Computed values

r²SCAN predicts that tetragonal InSe (indium monoselenide) (space group I4/mmm) has a volume per atom of 25.1 Å^3/atom.
r²SCAN predicts that monoclinic RbInI4O12 (space group C2) (-0.5% (001) biaxial strain) has a volume per atom of 17.1 Å^3/atom.
r²SCAN+D4 gives triclinic C6H5BrN2 (space group P-1) (under 4 GPa) a volume per atom of 9.8 Å^3/atom.
r²SCAN gives rhombohedral InAl4N2P3 (space group R3m) (-1% (0001) biaxial strain) a volume per atom of 17.0 Å^3/atom.
MACE-MPA-0 (machine-learned potential) predicts that Cu2CrSiSe4 (space group Pmn21) has a volume per atom of 22.2 Å^3/atom.
PBEsol gives TiSi3VC5 (space group P3m1) a volume per atom of 11.1 Å^3/atom.
MACE-MPA-0 (machine-learned potential) gives orthorhombic FeB4 (iron tetraboride) (space group Pnnm) a volume per atom of 7.0 Å^3/atom. Experimentally, FeB4 (Pnnm) has a volume of 7.28 Å³/atom (diffraction).
HSE06 predicts that B2AsN (space group P-4m2) has a volume per atom of 9.3 Å^3/atom.